Calculated properties

When diamond cubic Si (r2SCAN-optimized structure) is calculated with CAM-B3LYP, the theoretical E_g^dir is 6.02 eV. Experiment gives it a smallest direct gap of 3.29 eV (single crystal, 300 K, low-field Schottky-barrier electroreflectance).

We ran DFT-LDA on α-O2Te (space group P41212) and found that its ion-clamped dielectric constant is 6.17. As measured, it has an electronic permittivity of 5.38 (alpha, tetragonal paratellurite, single crystal, along c, 300 K, FT-IR reflectance).

When D88 Si3Zr5 is calculated with r²SCAN+D4, the longitudinal sound speed is 6.60 km/s, the S-wave velocity V_S is 3.92 km/s and the Debye temperature θ_D is 482 K. In experiments on it, the Debye temperature is 434 K (calorimetric, low-temperature specific heat).

When NiSO4 (space group Cmcm) is calculated with r²SCAN+rVV10, the m_spin(Ni) is 1.68 Bohr magnetons. Experimentally, it has an ordered moment of 2.1 μB (orthorhombic, for Ni, 4.2 K).

We ran vdW-DF3-opt2 on CaMn2O4 (space group Pbcm) and found that its E_form is -2.3 eV atom⁻¹.

We ran vdW-DF2 on L21 Cu2NiSn and found that its lattice parameter along the a axis is 6.302 Å. Experimentally, Cu2NiSn (Fm-3m) has a = 5.984 Å (D0_3).

When orthorhombic EuMnO3 is calculated with B3LYP, the m_spin(Eu) is 5.88 Bohr magnetons and the m_spin(Mn) is 3.27 Bohr magnetons.

We ran BEEF-vdW, with its ensemble's spread on hausmannite (Mn3O4) and found that its E_form is -1.7 eV atom⁻¹. Experimentally, it has a formation enthalpy of -1387 kJ/mol, or -2.054 eV/atom (298 K).